Simulation summary

GGA-PBEsol gives C40 tantalum disilicide (P6<sub>2</sub>22, No. 180) a cell volume per atom of 14.3 Å³/atom. Experimentally, it has a volume of 14.47 Å³/atom (diffraction).
HSE gives a sheet of ordered Sb<sub>2</sub>Se<sub>1.5</sub>Te<sub>1.5</sub> (C2/m, No. 12) (1L nanosheet) a calculated min. direct gap of 1.264 eV.
DFT-LDA predicts that the (10-10) surface of dhcp aluminum (7.4 Å thick film) (remark: doubtful) has a D(E) averaged from about 0.2 eV below to about 0.2 eV above E<sub>F</sub> of 0.485 states/eV per atom.
SevenNet-0 (machine-learned potential) gives the (11-20) surface of CuGaS<sub>2</sub> (copper gallium sulfide) (P3m1, No. 156) (7.5 Å thick film) a surface energy of 0.23 J/m^2.